DFT results

MgLi4P2 (P42/mnm) by DFT-PBEsol -> conduction-band effective mass 0.54 m_0
SrCa3Rh (Pm-3m) by DFT (LDA) -> DOS within ~0.2 eV of E_F 0.850 states/eV per atom
ScLuB2O6 (No. 148), uniaxial [0001] strain of -0.5% by DFT-PBEsol -> calculated energy gap 4.49 eV
In2HgZnF10 (No. 2) by DFT-PBEsol -> enthalpy of formation -2.16 eV atom⁻¹
HgSn2Pb2Te5 (No. 8) by DFT-r2SCAN -> enthalpy of formation -0.33 eV atom⁻¹
TaC2 (P6/mmm) by HSEsol -> DOS within ~0.2 eV of E_F 0.371 states/eV per atom, average v_F 9.322 10⁵ m/s
Ba4AsSe2F (No. 10) by DFT-HSE06 -> enthalpy of formation -2.19 eV atom⁻¹
Y2SiSe (No. 123) by PET-OMAD-S (machine-learned potential) (remark: without LO-TO splitting) -> highest-frequency Γ mode without LO–TO splitting 274 cm-1
Cd2MgSeTe2 (No. 44) by OFR2 -> V/N 31.4 Å3/atom
SnHgAsSb (No. 24) by vdW-DF-cx -> DOS within ~0.2 eV of E_F 0.064 states/eV per atom
Si3GeS4Se4 (No. 1) by DFT-r2SCAN (remark: doubtful) -> hole eff. mass (directional harmonic avg.) 1.002 m_0
BaSr2GaO (P4/mmm) by SOGGA (remark: without LO-TO splitting) -> highest-frequency Γ mode without LO–TO splitting 235 cm-1
Ga5N3PAs (No. 44) by DFT-HSE06 -> enthalpy of formation -0.28 eV atom⁻¹
InLa7 (No. 225), uniaxial [110] strain of +4.5% by HISS -> DOS within ~0.2 eV of E_F 1.148 states/eV per atom, energy difference ΔE with respect to the unstrained lattice 3.854 meV/atom, stress along the uniaxial loading direction (positive for tension) 0.916 GPa
Al2Ga2Te3SSe2 (No. 1) by DFT-PBEsol -> max. Γ phonon freq. (computed cell) 450.4 cm-1, mixing enthalpy with respect to Cm GaAlS2Se and Cm GaAlTe2Se 12.18 meV/atom
Cr2Ba2OSe2F2 (No. 139) by DFT-PBEsol (remark: not the ground state) -> enthalpy of formation -2.07 eV atom⁻¹
CdLiKTe2 (No. 119) by WC -> V/N 30.2 Å3/atom
Li2PtSb (F-43m) by DFT-PBEsol -> total EPC strength λ 0.514, electronic mean free path at T = 300 K 7.513 nm
VSc3O6 (No. 146) by MACE-MPA-0 (machine-learned potential) -> aggregate shear-wave velocity V_S 4.303 km s⁻¹, Θ_D (elastic) 632.1 K
InCu3Pd2 (No. 189) by PET-MAD-S 1.6 (machine-learned potential) (remark: without LO-TO splitting) -> highest-frequency Γ mode without LO–TO splitting 230 cm-1
ZnAg3La (No. 8) by rev-vdW-DF2 -> DOS within ~0.2 eV of E_F 0.482 states/eV per atom
Zn2ZrAl (No. 123) by DFT (LDA) (remark: doubtful: it includes the strain energy of another functional's geometry) -> enthalpy of formation -0.19 eV atom⁻¹
Mo2W8NbTa (No. 8) by optB86b-vdW (remark: doubtful: it includes the strain energy of another functional's geometry) -> mixing enthalpy with respect to Amm2 NbW4Mo and Amm2 TaW4Mo -0.111 meV/atom
MgO2 (Pa-3), -3% biaxial strain in the (001) plane, other dimensions held by DFT-HSE06 -> calculated energy gap 6.37 eV [experiment: MgO2 (Pa-3): optical gap = 4.41 eV (nanostructure, UV-Vis absorption)]
SnEuSeTe (No. 166) by PET-OMat-S (machine-learned potential) -> wavenumber of the lowest-lying optical phonon at the Brillouin zone centre (negative if imaginary) 15.47 cm-1
Ni3CoPd2Pt2 (No. 12) by DFT-PBEsol -> V/N 12.8 Å3/atom
plumbous bromide (No. 136) by optPBE-vdW -> V/N 39.6 Å3/atom [experiment: PbBr2 (Pnma): volume = 30.32 Å³/atom (diffraction)]
AgPdHfSi2 (No. 119) by DFT-r2SCAN -> V/N 16.1 Å3/atom
Zn2SO (No. 6) by DFT-r2SCAN -> conduction-band effective mass 0.19 m_0
WZrO4 (No. 7) by DFT-r2SCAN -> ρ 8.492 g/cm³, mean distance to the closest neighbouring atom 2.045 Å, a-axis lattice constant 5.046 Å, b lattice parameter 5.043 Å, unit cell dimension c 5.331 Å, conventional-cell β 102.2 °
InZrSc2 (No. 25) by DFT-PBEsol -> enthalpy of formation -0.24 eV atom⁻¹
TiTlAu3S4 (No. 215) by DSH -> calculated energy gap 2.06 eV